DFT results

| compound | symmetry | system | experimental value | functional | remark | result |
|---|---|---|---|---|---|---|
| Mg₃PtCu₂ | P4/mmm | - | - | DFT-r2SCAN | - | atomic volume 15.3 A^3/atom |
| ordered Sn₀.₇₅Si₀.₂₅ | Pmma | - | - | DFT-PBEsol | - | E_f 0.10 eV per atom |
| tellurium | P3₁21 | - | highest zone-centre phonon 141.2 cm⁻¹ (powder, Raman) | DFT-r2SCAN | without LO-TO splitting | highest Γ-point phonon frequency 144 cm^-1 |
| CdSnS₂ | Amm2 | - | - | r2SCAN+rVV10 | - | E_f -0.53 eV per atom |
| hexagonal yttrium(III) oxide | P-3m1 | - | Y2O3 (Ia-3): thermal conductivity 14 W/(m K) (293 K), thermal conductivity 13.6 W/(m K) (295 K); Y2O3 (cubic, Ia-3): thermal conductivity 14 W/(m K) (polycrystal, 300 K) | DFT-PBEsol | - | lowest zone-center optical phonon frequency (negative if imaginary) 140.1 cm^-1; average lattice thermal conductivity at room temperature 5.929 W/m-K; lattice thermal conductivity perpendicular to the c axis at room temperature 5.924 W/m-K; κ_ph ∥ c at room temperature 5.940 W/m-K; directionally averaged lattice thermal conductivity at room temperature without isotope scattering 5.931 W/m-K |
| K₂TlCl₃ | Immm | - | - | DFT (LDA) | doubtful: it includes the strain energy of another functional's geometry | E_f -1.72 eV per atom |
| Sc₂ZnGeO₆ | R-3 | - | - | DFT-r2SCAN | - | theoretical minimum direct band gap 4.608 eV |
| Zr2N | P-3m1 | - | - | DFT-PBEsol | - | bulk resistivity × MFP, basal plane 9.867 10⁻¹⁶ Ω m²; ρλ figure of merit for c-axis transport 8.107 10⁻¹⁶ Ω m² |
| GdMnCo₄ | F-43m | - | - | SevenNet-0 (machine-learned potential) | not the ground state; without LO-TO splitting | highest Γ-point phonon frequency 282 cm^-1 |
| Al4ZnGa | P4/mmm | - | - | DFT-PBEsol | - | bulk modulus K 78 GPa |
| AgTlSe₂O₈ | C2/m | - | - | DFT-r2SCAN | doubtful | directional harmonic mean hole mass ⟨1/m_h*⟩⁻¹ 2.793 mₑ |
| Mo2VSi3 | Amm2 | - | - | DFT-PBEsol | - | theoretical band-gap energy 0.00 eV |
| BaSr₂Y | P4/mmm | - | - | HSE03 | without LO-TO splitting | highest Γ-point phonon frequency 117 cm^-1 |
| ZrHf₂TaN₄ | P2/m | - | - | r2SCAN+rVV10 | doubtful: it includes the strain energy of another functional's geometry | E_f -1.76 eV per atom |
| Fe4Al3Ge | Im-3m | - | - | DFT-PBEsol | - | bulk modulus K 202 GPa |
| Nb₄CN₃ | Amm2 | - | - | DFT-r2SCAN | - | average DOS within approximately ±0.2 eV of the Fermi level 0.394 states/eV per atom |
| NbIrSi | F-43m | at the lattice parameters of NbIrGe | - | PBE0+SOC | without LO-TO splitting | highest Γ-point phonon frequency 279 cm^-1 |
| LaY₂In | P4/mmm | - | - | DFT-PBEsol | - | average DOS within approximately ±0.2 eV of the Fermi level 0.983 states/eV per atom; Fermi velocity averaged over the Fermi surface 2.878 10⁵ m/s; VRH shear modulus G 27.80 GPa; Young's modulus (Voigt–Reuss–Hill average) 68.28 GPa; C11 75.60 GPa; C12 18.13 GPa |
| LiYTe₂ | R-3m | - | - | DFT-PBEsol | without LO-TO splitting | highest Γ-point phonon frequency 230 cm^-1 |
| ordered In₀.₅Ga₀.₅Se | Cm | - | - | DFT-r2SCAN | - | E_f -0.59 eV per atom |
| Hf2GaP | P63/mmc | - | - | MACE-MPA-0 (machine-learned potential) | - | VRH shear modulus G 64.46 GPa; Young's modulus (Voigt–Reuss–Hill average) 163.0 GPa; C11 178.7 GPa; C12 70.87 GPa; C13 92.65 GPa; C33 170.3 GPa |
| Rb₂AuBr | R3m | - | - | mTASK | doubtful | effective mass of electrons 0.84 mₑ |
| ZrPd₃Au₂ | Cmmm | (001) plane strained biaxially by -2% | - | DFT-r2SCAN | - | atomic volume 16.3 A^3/atom |
| Ru₂Pt | I4/mmm | - | - | DFT-r2SCAN | - | phonon-induced electrical resistivity parallel to the basal plane at room temperature 6.778 micro-ohm cm; 300 K lattice-scattering resistivity along c 13.36 micro-ohm cm; dimensionless electron–phonon coupling λ_el-ph 0.410; mean free path of electrons at room temperature 7.630 nm |
| In4P3Sb | P-43m | - | - | PET-OMat-S+D3(BJ) (machine-learned potential) | - | estimated Vickers hardness (empirical correlation) 4.047 GPa; longitudinal wave speed c_L in a polycrystal 4.262 km s⁻¹; isotropic aggregate V_S 2.307 km s⁻¹; Debye temperature (elastic) 253.1 K |
| Nb6V | C2/m | - | - | DFT-PBEsol | - | Debye temperature (elastic) 233.6 K |
| BaMoO4 | Cmcm | - | BaMoO4 (I41/a): highest zone-centre phonon 892 cm⁻¹ (spontaneous Raman) | DFT-r2SCAN | without LO-TO splitting | highest Γ-point phonon frequency 917 cm^-1 |
| ZrNbW₂C₂ | Pm | - | - | HISS | - | average DOS within approximately ±0.2 eV of the Fermi level 0.312 states/eV per atom |
| AuMn₂Zn | I-4m2 | - | - | DFT-r2SCAN | not the ground state | average DOS within approximately ±0.2 eV of the Fermi level 0.577 states/eV per atom; Fermi velocity averaged over the Fermi surface 4.948 10⁵ m/s; spin polarisation in the vicinity of the Fermi level -48.68 %; largest on-site spin moment 4.077 μB |
| Al₄Pb | I4/m | - | - | mBEEF | - | E_f 0.20 eV per atom |
| SrCuGa₃ | I4mm | - | - | MACE-MPA-0 (machine-learned potential) | - | atomic volume 20.4 A^3/atom |
| ScInSb₂S₆ | R3m | under biaxial strain of +3% in the (0001) plane, other dimensions fixed | - | GW (G₀W₀@PBEsol) | - | theoretical minimum direct band gap 1.172 eV |